DFT results

Crystal, Space group, System, Theory, Theoretical Eg [eV], measured
orthorhombic BaCaI4, Cmmm, -, r2SCAN, 3.75, -
SrNi2P2, I4/mmm, -, HISS, 0.00, "SrNi2P2 (Immm): band gap = 0 eV (a metal, no gap)"
LiZnBiF6, P3, -, DSH, 8.47, -
cubic TiAuIn, F-43m, "under biaxial strain of +3% in the (001) plane, other dimensions fixed", r2SCAN, 0.44, -
CsY2TlSe4, P-6m2, +1% uniaxial strain along [0001], M06-SX, 2.53, -
tetragonal K2HgSnSe4, I-42m, "under biaxial strain of +3% in the (001) plane, other dimensions fixed", SG4, 1.54, unstrained K2HgSnSe4 (tetragonal): band gap = 2.01 eV
orthorhombic TiMoRuPt, Ama2, -, HSEsol+SOC, 0.00, -
tetragonal RhCu4Al5, P4/m, -, HSE06, 0.00, -
Cu2ZnGeS4, I-4, on the lattice of Cu2ZnSnS4, PBEsol, 0.34, "unstrained Cu2ZnGeS4 (I-4): band gap = 2.25 eV (single crystal, spectroscopic ellipsometry at room temperature)"
rhombohedral Pb2Zn2S3Se, R3m, -, HLE16, 1.66, -
triclinic CdGaAlSe3Te, P1, in the CdInAlSe3Te lattice, M06, 2.79, -
monoclinic Ag2Al2STeSe2, C2, (001) plane strained biaxially by +1%, HSE06, 2.28, -
orthorhombic MgZn4Se4Te, Imm2, -, PBEsol, 1.01, -
trigonal RbK3Na2As2, P3m1, -1% axial strain in the [11-20] direction, vdW-DF-cx, 0.29, -
Ba2AlAsO6, Fm-3m, -, HSEsol, 2.67, -
Pb2CdI6, P-31m, -, evGW0@r2SCAN, 3.85, -